Task: estimate the SevenNet-l3i5 (machine-learned potential) result for CuNO3 (space group R-3c) (remark: without LO-TO splitting).
Answer: highest zone-center phonon 1161 cm-1

Q: What does PET-MAD-S 1.6 (machine-learned potential) give for CuGaSe2 (space group P3m1) (remark: without LO-TO splitting)?
A: The highest zone-center phonon is 280 cm-1.
In experiments on CuGaSe2 (I-42d), the highest zone-centre phonon is 257 cm⁻¹ (polarised infrared reflectivity).

Task: estimate the r²SCAN result for Pb<sub>4</sub>ZnTeSe<sub>4</sub> (space group I4/m) (remark: without LO-TO splitting).
Answer: highest zone-center phonon 147 cm-1

Q: What does HSE12s give for Sr<sub>2</sub>SnPbSi (space group Pm) (remark: without LO-TO splitting)?
A: The highest zone-center phonon is 290 cm-1.

Task: estimate the PET-MAD-S 1.6+D3(BJ) (machine-learned potential) result for Ca<sub>3</sub>Cd<sub>2</sub>Cu<sub>2</sub>As<sub>4</sub> (space group P-3m1) (under biaxial strain of -2.25% in the (11-20) plane) (remark: without LO-TO splitting).
Answer: highest zone-center phonon 247 cm-1

Q: What does HSE give for Al3Ru2 (space group P-3m1) (on the lattice of Al3Ni2) (remark: without LO-TO splitting)?
A: The highest zone-center phonon is 444 cm-1.

Task: estimate the r²SCAN result for YMgGa (space group P63mc) (at 4 GPa) (remark: without LO-TO splitting).
Answer: highest zone-center phonon 319 cm-1

Task: estimate the PET-OMat-S (machine-learned potential) result for rock-salt indium phosphide (uniaxial strain ∥ [111]: -1.5%) (remark: without LO-TO splitting).
Answer: highest zone-center phonon 138 cm-1
In experiments on unstrained InP (zinc blende (B3), F-43m), the highest zone-centre phonon is 306.9 cm⁻¹ (confocal micro-Raman).

Task: estimate the r²SCAN result for InGaB2N4 (space group I-42m) (remark: without LO-TO splitting).
Answer: highest zone-center phonon 908 cm-1

Task: estimate the PET-MAD-S 1.6+D3(BJ) (machine-learned potential) result for Na2AgCuTe2 (space group P-6m2) (remark: without LO-TO splitting).
Answer: highest zone-center phonon 188 cm-1

Q: What does HSE give for Sc3Sb2S (space group Immm) (on the lattice of Sc3As2S) (remark: without LO-TO splitting)?
A: The highest zone-center phonon is 357 cm-1.

Q: What does GGA-PBEsol give for Y2Rh2Cu (space group Immm) (remark: without LO-TO splitting)?
A: The highest zone-center phonon is 230 cm-1.